First-principles data

Ba3(BO3)2 (Cmc21) was studied in DFT-r2SCAN, where its volume equals 18 Å³ per atom.
orthorhombic MnB₄O₅N₂ (No. 44) was studied in DFT-r2SCAN, where its volume equals 8 Å³ per atom.
Within DFT-PBE, orthorhombic cadmium uranate (CdUO₄) (No. 65) is found to have a volume of 15 Å³ per atom. Experiment gives CdUO4 (Cmmm) a volume of 14.09 Å³/atom (diffraction).
cubic dicalcium plumbide (Ca₂Pb) (No. 225) was studied in DFT-PBE, where its volume equals 37 Å³ per atom.
orthorhombic LaSbTe (No. 62) was studied in rev-vdW-DF2, where its volume equals 31 Å³ per atom.
Within r2SCAN+U, triclinic LiCrBO₃ (No. 2) is found to have a volume of 10 Å³ per atom.
Within DFT-r2SCAN, tetragonal Mn₂AlSi (No. 139) is found to have a volume of 13 Å³ per atom.
trigonal ZrVSe₂ (No. 164) was studied in DFT-r2SCAN, where its volume equals 19 Å³ per atom.
tetragonal Rb₂MoCl₄ (No. 123) was studied in r2SCAN+U+rVV10, where its volume equals 32 Å³ per atom.
Within HSE06+D3, orthorhombic CuHgTeI (No. 51) is found to have a volume of 30 Å³ per atom.
Within DFT-PBE, tetragonal BaFeSb₂ (No. 129) is found to have a volume of 29 Å³ per atom.
orthorhombic LiCl·H₂O (No. 63) was studied in r2SCAN+D3, where its volume equals 11 Å³ per atom. When it is measured, the volume is 11.10 Å³/atom (diffraction).
trigonal LiPd₂H₂ (No. 164) was studied in DFT-PBEsol, where its volume equals 10 Å³ per atom.
monoclinic LiAlSiO₄ (No. 7) was studied in DFT-HSE06, where its volume equals 12 Å³ per atom. In the lab, LiAlSiO4 (Pna21) shows a volume of 11.54 Å³/atom (diffraction).
Within DFT-r2SCAN, orthorhombic Ca₃Nd₂Zn₇ (No. 57) is found to have a volume of 23 Å³ per atom.
trigonal LuBrF₂ (No. 164) was studied in PBE0, where its volume equals 19 Å³ per atom.
Within r2SCAN+D4, triclinic GeAsH₄Cl₃ (No. 1) is found to have a volume of 18 Å³ per atom.
Within DFT-r2SCAN, orthorhombic magnesium pyrosulfate (MgS₂O₇) (No. 63) is found to have a volume of 13 Å³ per atom.
Within r2SCAN+rVV10, orthorhombic magnesium thioaluminate (MgAl₂S₄) (No. 31) is found to have a volume of 22 Å³ per atom. In experiments on MgAl2S4 (Pnma), the volume is 19.10 Å³/atom (diffraction).
orthorhombic Th₂OsSi₃ (No. 69) was studied in DFT-r2SCAN, where its volume equals 21 Å³ per atom.
Within HSE06+D3, tetragonal bismuth trioxide (Bi₂O₃) (No. 129) is found to have a volume of 16 Å³ per atom. Experiment gives Bi2O3 (P-421c) a volume of 16.88 Å³/atom (diffraction).
Within DFT-r2SCAN, (CNCl)3(CO2) (Pmm2) is found to have a volume of 20 Å³ per atom.
orthorhombic BeBO₂F (No. 33) was studied in DFT-r2SCAN, where its volume equals 8 Å³ per atom.
Within DFT-r2SCAN, hexagonal Mo₂CrB₆ (No. 191) is found to have a volume of 8 Å³ per atom.